pyrite-type SnO₂ (Pa3̄), Y_Sn center, site fraction 1/8 by DFT-PBEsol → total spin moment per cell 1 μB, max. atomic spin moment ms 0.086 μB
Co₂CuSn₄ (0001) surface (R3̄m), 8.7 Å thick film by DFT-r2SCAN → mean nearest-neighbor separation 2.549 angstrom, extent of the slab's atomic coordinates along the surface normal 6.873 angstrom, shortest interatomic distance 2.492 angstrom
cotunnite PbCl2 (Pnma), (001) surface, 5.0 Å film by DFT (LDA) → conduction band minimum below the vacuum level 4.91 eV
Zr₃Au (P4/mmm), Ni_Au center, site fraction 1/8 by DFT-HSE06 → density of states within about 0.4 eV of the Fermi energy 0.662 states/eV per atom
Ba₃In₄Ge₂ (C2/m) by HISS → theoretical bandgap energy 0.00 eV
Sc8ZrN6 (R-3), neutral Sc vacancy (6-fold site), 30-atom cell, from the pure elements by DFT-HSE06 (remark: doubtful: it includes the strain energy of another functional's geometry) → formation energy 4.04 eV
Y₄ScCu₅ (110) surface (P4/mmm), 9.6 Å thick film by DFT (LDA) → density of states within about 0.2 eV of the Fermi energy 0.915 states/eV per atom
Ti4VGa5 (P4/mmm) by DFT-PBEsol (remark: without LO-TO splitting) → highest-frequency Γ mode without LO–TO splitting 283 cm-1
Ga6PAs5 (C2), (100) surface, 6.0 Å film by PBEsol+D3(BJ) → conduction band minimum below the vacuum level 4.85 eV
MnTa₂F₁₂, neutral V_F center (site 6 of 6) in a sheet, periodic cell with 30 atoms by DFT-PBEsol → ionization potential 5.25 eV
SrB₂C₂ (100) surface (P4/mbm), 5.4 Å thick film by r2SCAN+D3(BJ)-ATM+SOC (remark: doubtful: it includes the strain energy of another functional's geometry) → γ_surf 2.11 J/m2
Pd₂Au₆Al (100) surface (C2/m), 7.0 Å thick film by DFT-PBEsol → γ_surf 1.10 J/m2
Pd₂PtGe₂ (010) surface (Cmc2₁), 6.8 Å thick film by DFT-PBEsol → electron work function 4.58 eV
Sr₂Ag₃Zn₄Sn (P4̄m2) by DFT-r2SCAN → density of states within about 0.4 eV of the Fermi energy 0.432 states/eV per atom
TiCoSi₄ (R3̄m), Ge_Si center (6-fold site), site fraction 1/16 by DFT-PBEsol → density of states within about 0.4 eV of the Fermi energy 0.343 states/eV per atom
MgIr2Zn6, (11-20) film, about 7 Å thick ({10-10} on the underlying hexagonal axes), with Cd for the outermost Zn by DFT-HSE06 → theoretical bandgap energy 0.00 eV
Ta₂PdC (R3̄m), neutral V_Ta center, periodic cell with 28 atoms by DFT-PBEsol → density of states within about 0.4 eV of the Fermi energy 0.524 states/eV per atom
Y₆Ga₆SeS₂ (C2/m) by DFT-r2SCAN → enthalpy of formation -1.39 eV per atom
MgGa₅ (110) surface (C2/m), 11.0 Å thick film by BEEF-vdW (remark: doubtful) → density of states within about 0.2 eV of the Fermi energy 0.372 states/eV per atom
Na₃VTe₄ (R3m) by r2SCAN+D3(BJ)-ATM → volume per atom 30.0 Å³/atom
TiRhP (P-62m), (10-10) surface, 5.4 Å film by DFT-PBEsol (remark: doubtful: the cell's symmetry or starting geometry may have kept it from a lower structure) → γ_surf 2.55 J/m2
Ni6AgS8 (R-3) by DFT-r2SCAN → lattice constant a 9.052 angstrom, lattice constant c 10.20 angstrom
Zr₄TaN₄ (001) surface (I4/m), 9.2 Å thick film by r2SCAN+SOC → density of states within about 0.2 eV of the Fermi energy 0.319 states/eV per atom
Ba₂ZrTiO₆ (P4mm), Ta_Zr center, site fraction 1/4 by DFT-HSE06 → theoretical widest band gap in the vicinity of the Fermi level 3.862 eV, theoretical ε(lowest unoccupied) − ε(highest occupied) 0.000 eV [observed: undoped Ba2ZrTiO6 (alloy, Pm-3m): band gap 3.3 eV (diffuse reflectance)]